Within DFT (r2SCAN), Sr6N3HBr2 in P-3m1, no. 164 is found to have a magnetic moment of 0.00 μB per atom. Within DFT (r2SCAN), GdAuTe2 in P3m1 is found to have a largest site-resolved magnetic moment of 7.02 Bohr magnetons, a volume magnetization μ0M of 0.00 T and an energy by which FM order is favored over the best competing order of -3 meV per magnetic atom. Within DFT (r2SCAN), FeGa4Al in I4/mcm, no. 140 is found to have a formation enthalpy of -0.05 eV atom⁻¹. Within DFT (r2SCAN), γ-lithium boronitride is found to have a bulk modulus B0 of 74 GPa. CrF3 in R-3c was studied in r2SCAN+U, where its reaction energy for F2 evolution equals 8.12 eV per molecule and its relative mass loss Δm/m0 for the first F2 release step equals 52.3 %. Within PBEsol+DMFT at 600 K with a fixed double counting, paramagnetic, ZrMo7 in Im-3m, no. 229 is found to have a DMFT-calculated electronic gap of the paramagnet of 0.0 eV, a DMFT mass enhancement 1/Z of 1.09, a DMFT Sommerfeld coefficient per mole of formula units of 10.1 mJ/(mol K²), an instantaneous local moment (DFT+DMFT) of 1.755 Bohr magnetons and a long-time local moment from DMFT of 0.08 Bohr magnetons. Within hybrid DFT (HSE06), CoAl3O6 in R3, no. 146 is found to have a theoretical minimum direct band gap of 4.88 eV, a mass density of 4.63 g/cm^3 and an energy above the lowest-energy combination of other phases of 31 meV per atom. La2SnTe in C2/c, no. 15 was studied in r2SCAN+rVV10, where its formation enthalpy equals -1.43 eV atom⁻¹. monoclinic potassium hexabromotellurate(IV) in P21/c, no. 14 was studied in hybrid DFT (HSE06), where its theoretical minimum direct band gap equals 3.02 eV. Within hybrid DFT (HSE06), WZ indium monophosphide is found to have a theoretical minimum direct band gap of 1.48 eV. Experimentally, InP (P63mc) has a band gap of 1.42 eV (nanostructure, 300 K, photoluminescence). Within DFT (r2SCAN), MnFeSi2 in P21 is found to have a mass density of 6.11 g/cm^3, an energy above the lowest-energy combination of other phases of 37 meV per atom, a cohesive energy of the solid of 4.60 eV atom⁻¹ and a DOS(EF) of 0.50 per eV per atom. Within G0W0 with spin-orbit coupling, Sr2YSbO6 in P21/c is found to have a theoretical band gap of 6.50 eV. BiPd2Te3 in P-3m1 was studied in r2SCAN+rVV10, where its modulus of rigidity (G) equals 23 GPa and its Young's modulus equals 62 GPa. Sc5SbTe5 in C2/m was studied in rev-vdW-DF2, where its formation enthalpy equals -1.20 eV atom⁻¹. Within DFT (r2SCAN), Nb5As4 in I4/m, no. 87 is found to have a bulk modulus B0 of 117 GPa. CaLaMgSbO6 in Pc, no. 7 (NSP calculation) was studied in DFT (r2SCAN), where its formation enthalpy equals -2.87 eV atom⁻¹. Within r2SCAN+U, AgVTeO6 in P-31c, no. 163 is found to have a formation enthalpy of -1.40 eV atom⁻¹. MnNiSi2 in P21, no. 4 (double counting: fixed, kelvin: 600) was studied in r2SCAN+DMFT at 600 K with a fixed double counting, paramagnetic, where its DMFT-calculated electronic gap of the paramagnet equals 0.0 eV. Within QSGW with the vertex, CaPo in Fm-3m is found to have a bandgap Eg (QSGW + vertex) of 3.01 eV and a lowest direct QP bandgap (QSGW incl. vertex correction) of 3.10 eV. Within r2SCAN with spin-orbit coupling in second variation, La2Mn2O3Se2 in I4/mmm, no. 139 is found to have a μ_orb of the most magnetic atom (r2SCAN) of 0.000 Bohr magnetons. Within the RPA on the spins' coupling (on r2SCAN+U's orbitals), t-lithium iron dioxide in Pna21, no. 33 is found to have a RPA energy gain of ferromagnetic over antiparallel alignment of -263 meV per magnetic atom and a RPA superexchange coupling across one anion of -65.8 meV. Sr2OsH6 in Fm-3m, no. 225 was studied in DFT (r2SCAN), where its bulk modulus B0 equals 54 GPa. Within DFT (r2SCAN), ErCr4Al8 in I4/mmm, no. 139 is found to have a mass density of 4.69 g/cm^3, an energy above the lowest-energy combination of other phases of 0 meV per atom and a DOS(EF) of 0.29 per eV per atom. scandium monotelluride(10-11) in P63/mmc, no. 194 was studied in DFT (r2SCAN), where its surface formation energy equals 0.65 J m⁻².